Computed values

| Compound | Symmetry | Theory | E_form [eV atom⁻¹] | experiment |
|---|---|---|---|---|
| Ta2NbSi | No. 82 | DFT (PBE) | -0.43 | - |
| Ag2Ba2CoO2Se2 | No. 139 | r2SCAN meta-GGA | -1.48 | - |
| BiReO4 | No. 63 | DFT (PBE) | -1.46 | - |
| elpasolite cesium sodium gadolinium chloride | - | DFT (PBE) | -2.18 | formation enthalpy = -2380 kJ/mol (ideal cryolite (elpasolite), cubic, single crystal, 298 K, solution calorimetry with thermochemical cycle) |